First-principles data

Ti3Si4C7 [R3m], +0.8% biaxial strain in the (0001) plane / HSE06 / calculated minimum vertical band gap 1.998 eV
Sr3Zn3SeTeS4 [C2, monoclinic] / HSE06 / calculated minimum vertical band gap 2.108 eV
Pb2H6Zn [P21/c, monoclinic] / HSE06 / calculated minimum vertical band gap 2.255 eV / orientationally averaged effective hole mass (harmonic average) 0.435 m_e
Cs3RhF6 [R-3] / PBEsol / calculated minimum vertical band gap 2.083 eV
YAlCO [R-3m, rhombohedral], [11-20] axis strained by -2.4%, remaining dimensions unchanged / vdW-DF-C09 / calculated minimum vertical band gap 0.945 eV
Ta4MoSe10 [Cm, monoclinic] / HSE06+D3(BJ) (remark: doubtful) / calculated minimum vertical band gap 0.284 eV
Ba2ZnO3 [Immm, orthorhombic], under uniaxial strain of +1% in the [100] direction / DSH / calculated minimum vertical band gap 3.199 eV
Pb5SSe3Te [R3m, rhombohedral] / HSE06 / calculated minimum vertical band gap 0.906 eV
InGa5P2As4 [Pm, monoclinic], +2.4% biaxial strain parallel to (001), zero out-of-plane strain / DSH / calculated minimum vertical band gap 1.123 eV
cubic silver(I) phosphate, +2.25% biaxial strain parallel to (001), zero out-of-plane strain / HSE06 / calculated minimum vertical band gap 1.883 eV / optical transition energy (median) 10.37 eV / E_strained − E_unstrained 6.294 meV atom⁻¹ / average in-plane normal stress (+ tensile, − compressive) 3.339 GPa
Lu3O4I [P4/mmm, tetragonal], in the Lu3O4At lattice / DD-PBE0 / calculated minimum vertical band gap 3.060 eV
Sr2Ca2PBiO [I4mm, tetragonal] / M11-L / calculated minimum vertical band gap 1.490 eV
Sr2AgSb [Fm-3m, cubic] / HSE06 / calculated minimum vertical band gap 0.302 eV
C4H11NO2 [P21/c], at 3 GPa / DD-r2SCANH / calculated minimum vertical band gap 9.274 eV
TlPbBr3 [Pnma, orthorhombic] / r2SCAN0 / calculated minimum vertical band gap 4.473 eV
Cd3Zn3S2Se4 [Pm, monoclinic], biaxially strained by +1.6% in the (001) plane / DD-r2SCANH / calculated minimum vertical band gap 1.971 eV
Na2LaScTe4 [P2/m, monoclinic] / WC / calculated minimum vertical band gap 0.958 eV
GaScB2N4 [I-4m2, tetragonal] / r2SCANh / calculated minimum vertical band gap 1.915 eV
K5AgO2Se [P4/mmm, tetragonal], [001] axis strained by +2%, remaining dimensions unchanged / HISS / calculated minimum vertical band gap 3.318 eV / orientationally averaged effective hole mass (harmonic average) 1.615 m_e
AsOF [P21, monoclinic], biaxially strained by +0.5% in the (010) plane / HSE12 / calculated minimum vertical band gap 6.061 eV
Mg2SnCdSe4 [C2/m, monoclinic], biaxially strained by -1.5% in the (010) plane / LDA / calculated minimum vertical band gap 1.462 eV
Al2SSeTe [Cm] / HSE06 / calculated minimum vertical band gap 2.221 eV / arithmetic mean of the Voigt and Reuss shear moduli 18.91 GPa / polycrystalline Young's modulus (Hill) 46.41 GPa / Poisson's ratio (Voigt–Reuss–Hill average) 0.227 / longitudinal acoustic velocity (polycrystalline average) 3.844 km/s / transverse sound velocity v_t of the polycrystalline aggregate 2.284 km/s
SnPb2TeO4Br2 [Amm2, orthorhombic], biaxially strained by -2.4% in the (100) plane / r2SCANh / calculated minimum vertical band gap 2.513 eV
La4SnPbO10 [P2/m], +3% uniaxial strain along [010] / r2SCAN / calculated minimum vertical band gap 1.561 eV
Ge2N2O [Imm2, orthorhombic], biaxially strained by +2% in the (100) plane / r2SCAN+rVV10 / calculated minimum vertical band gap 3.342 eV
WMo3Se8 [P-6m2], -1% biaxial strain in the (0001) plane / HSE06+D3 / calculated minimum vertical band gap 1.957 eV / orientationally averaged effective hole mass (harmonic average) 1.006 m_e / E_strained − E_unstrained 3.307 meV atom⁻¹ / average in-plane normal stress (+ tensile, − compressive) -2.527 GPa
potassium hexabromopalladate (K2PdBr6) [R-3, rhombohedral] / BEEF-vdW / calculated minimum vertical band gap 0.764 eV
CsHgNO3Cl2 [P63/mmc], +1% biaxial strain in the (10-10) plane / HSE12s / calculated minimum vertical band gap 5.284 eV [experiment: unstrained CsHgNO3Cl2 (P63/mmc): band gap = 3.1 eV]
Na3AuTe2 [I4132, cubic] / r2SCAN / calculated minimum vertical band gap 2.607 eV
InSe2 [P1, triclinic] / WC / calculated minimum vertical band gap 0.442 eV
Cd2Mg4S5Se [P3m1] / MS0 / calculated minimum vertical band gap 1.850 eV
Sc2GaF9 [P-3m1, trigonal], under uniaxial strain of -3.6% in the [0001] direction / LDA / calculated minimum vertical band gap 6.338 eV